{"compound": "V3Cr3Ge2", "space_group": "R32", "system": "(10-10) surface plane, 5.6 Å thick layer", "method": "r²SCAN", "remark": "doubtful", "mean density of states in a window of roughly ±0.2 eV centred on EF [states/eV per atom]": 0.660, "spin polarization P close to the Fermi level [%]": -11.15, "largest local spin magnetic moment μ_spin [μB]": 3.368}
{"compound": "Sc6RuP2", "space_group": "P31m", "method": "r²SCAN", "mean density of states in a window of roughly ±0.4 eV centred on EF [states/eV per atom]": 0.965}
{"compound": "BaCoSO", "space_group": "P21/m", "system": "Na substituting for Ba, 1 in 8", "measured": "undoped BaCoSO (Cmcm): band gap 1.3 eV (single crystal, 295 K, optical conductivity from reflectance)", "method": "r2SCANh", "theoretical widest DOS gap near the Fermi level EF [eV]": 1.327, "theoretical E_gap (HOMO-LUMO) [eV]": 1.327, "net spin magnetization integrated over the cell [μB]": 1, "largest local spin magnetic moment μ_spin [μB]": 2.724}
{"compound": "InGa3P3Sb", "space_group": "P3m1", "system": "(11-20) surface, 10.1 Å film", "method": "r²SCAN", "E_vac − E_CBM [eV]": 3.81}
{"compound": "GaS", "space_group": "R-3m", "system": "Co substituting for S, 1 in 14", "method": "LDA", "remark": "doubtful: it includes the strain energy of another functional's geometry", "substitutional energy [eV]": 4.29}
{"compound": "Y6MoO12", "space_group": "R-3", "method": "WC", "theoretical widest DOS gap near the Fermi level EF [eV]": 2.487, "theoretical E_gap (HOMO-LUMO) [eV]": 2.487}
{"compound": "Y3Sc2Al2N7", "space_group": "C2/m", "system": "O substituting for N (O(N)) (next to 3 Al and 3 Y), sublattice concentration 1/21", "method": "HSE06", "remark": "doubtful: it includes the strain energy of another functional's geometry", "substitutional energy [eV]": -2.94}
{"compound": "La2Y3SbO8I2", "space_group": "I4mm", "method": "GGA-PBEsol", "theoretical Eg [eV]": 1.77}